Computed values

Crystal  Space group  System  Functional  Remark  Result  measured
trigonal AlBN2  No. 156  +1.2% [0001] uniaxial strain  PBEsol  without LO-TO splitting  top optical phonon 996 cm-1  -
trigonal In4Te2SeS  No. 156  biaxially strained by -3% in the (0001) plane, cell otherwise fixed  PBE+D3(BJ)  without LO-TO splitting  top optical phonon 251 cm-1  -
ordered CrI0.5Br2.5  -  two-dimensional crystal, -1% in-plane biaxial strain  PET-OMat-S (machine-learned potential)  -  energy relative to the unstrained cell 1.122 meV/atom; mean in-plane stress, positive in tension -0.396 N/m  -
orthorhombic Ta2O5  No. 65  -2% [010] uniaxial strain  PET-OMAD-S (machine-learned potential)  -  volume 13.7 Å³/atom  unstrained Ta2O5 (Pmmm): volume = 12.73 Å³/atom (diffraction)
rhombohedral ordered InP0.5As0.5  No. 160  -  LAK  -  volume 28.3 Å³/atom  -
tetragonal CuSiSb2  No. 123  at a pressure of 6 GPa  PBEsol  -  lattice constant a 3.204 Å; lattice constant c 7.133 Å; density 7.601 g/cm³; mean distance to the nearest neighbour 2.858 Å; shortest distance from Sb to its first shell of neighbours 2.832 Å; longest distance from Sb to its first shell of neighbours 3.398 Å  -
rhombohedral Zn2GaIn3O8  No. 166  under biaxial strain of -1.2% in the (0001) plane  r2SCAN  -  volume 12.0 Å³/atom  -
Sn4Si4C5Ge3  P3m1  +1.2% biaxial strain in the (0001) plane  rev-vdW-DF2  -  density of states within about 0.4 eV of the Fermi level 0.158 states/eV per atom; energy relative to the unstrained cell 3.295 meV/atom; mean in-plane stress, positive in tension 2.560 GPa  -
hexagonal W3ZrS4Se4  No. 187  under biaxial strain of -1.2% in the (0001) plane  PBE+D3(BJ)  -  density of states within about 0.4 eV of the Fermi level 0.259 states/eV per atom; energy relative to the unstrained cell 3.695 meV/atom; mean in-plane stress, positive in tension -2.445 GPa  -
alpha-Li3N  -  under biaxial strain of +2% in the (0001) plane  PBEsol  doubtful  mean electronic relative permittivity 5.939; long-wavelength refractive index (mean over directions) 2.437  unstrained Li3N (P6/mmm): refractive index = 2.12 (at 589 nm)
rhombohedral Li2TaNbO6  No. 148  under biaxial strain of +1.6% in the (0001) plane  MACE-MPA-0 (machine-learned potential)  -  volume 11.2 Å³/atom  -
Ge3Si13  Cm  +2% uniaxial strain along [100]  Tersoff (force field)  -  volume 20.7 Å³/atom  -
tetragonal Ga4NPAs2  No. 111  Imm2 ordered phase, 100% dissimilar pairs  GFN1-xTB (tight binding)  -  energy relative to the Amm2 order -9.695 meV/atom  -
cubic Ce2CoZrO6  No. 225  -  SevenNet-0 (machine-learned potential)  -  volume 13.0 Å³/atom  -
cubic LiCd  No. 221  -  PBEsol  -  volume 17.2 Å³/atom  -
2H-SiC  P63mc  +1.5% biaxial strain in the (0001) plane  GW (G₀W₀@LDA)  -  theoretical band gap 3.31 eV  unstrained SiC (2H, P63mc): band gap = 3.2 eV
Si5O6  P21/c  -  PBEsol  doubtful: it includes the strain energy of another functional's geometry  energy of formation -1.95 eV/atom  -
hexagonal TaPbSe2  No. 187  -3% [11-20] uniaxial strain  LDA  -  lattice constant a 3.394 Å; lattice constant c 9.316 Å; density 9.953 g/cm³; mean distance to the nearest neighbour 2.661 Å; shortest distance from Ta to its first shell of neighbours 2.552 Å; longest distance from Ta to its first shell of neighbours 2.575 Å  unstrained TaPbSe2 (P-6m2): a = 3.44, c = 9.35 Å (diffraction)
trigonal Cd3SeTe2  No. 156  P3m1 ordered phase, 17% dissimilar pairs  PW91  doubtful: it includes the strain energy of another functional's geometry  energy relative to the P3m1 order with 33% unlike pairs -0.994 meV/atom  -
monoclinic ordered CoGe0.25Si0.75  No. 4  -  SevenNet-l3i5 (machine-learned potential)  -  bulk modulus 195 GPa  -
hexagonal Ca3Ag3P2As  No. 174  -2% [1-100] uniaxial strain  LDA  -  theoretical band gap 0.00 eV  -
rhombohedral Cs3RbClI3  No. 166  under biaxial strain of +1% in the (10-10) plane  PBEsol  -  theoretical band gap 3.65 eV  -
orthorhombic Ti5CN4  No. 71  -0.8% [001] uniaxial strain  GFN1-xTB (tight binding)  -  energy relative to the unstrained cell 0.450 meV/atom; uniaxial stress, positive in tension -2.341 GPa  -
tetragonal B2NAs  No. 115  -  GFN1-xTB (tight binding)  -  elastic Debye temperature 915.9 K  -
cubic CaMgFeH6  No. 216  under biaxial strain of +0.75% in the (110) plane  GW (G₀W₀@PBE)  -  theoretical band gap 2.63 eV  -
monoclinic Pb6HgZnSe8  No. 10  -  MACE-MPA-0 (machine-learned potential)  -  energy of formation -0.49 eV/atom  -
triclinic AuO2F6  No. 2  -  r2SCAN+D3(BJ)  -  longest distance from O to its first shell of neighbours 1.165 Å  -
TaNbN2  Imm2  -  PET-OMAD-S (machine-learned potential)  -  energy of formation -1.30 eV/atom  -
SnSSe  -  sheet  PBE  -  energy of formation -0.35 eV/atom  -
monoclinic WReS4  No. 8  under biaxial strain of +1.5% in the (100) plane  r2SCAN+D3(BJ)  -  density of states within about 0.2 eV of the Fermi level 0.478 states/eV per atom; energy relative to the unstrained cell 4.321 meV/atom; mean in-plane stress, positive in tension 2.434 GPa  -
rhombohedral ordered InP0.5Sb0.5  No. 160  uniaxial strain ∥ [1-100]: +2.4%, transverse dimensions constant  PBE  -  density of states within about 0.2 eV of the Fermi level 0.062 states/eV per atom; energy relative to the unstrained cell 4.155 meV/atom; uniaxial stress, positive in tension 1.754 GPa  -
monoclinic CdZn5S3Se3  No. 8  biaxially strained by +3% in the (100) plane, cell otherwise fixed  LDA  -  mean distance to the nearest neighbour 2.395 Å; shortest distance from Se to its first shell of neighbours 2.420 Å; longest distance from Se to its first shell of neighbours 2.599 Å  -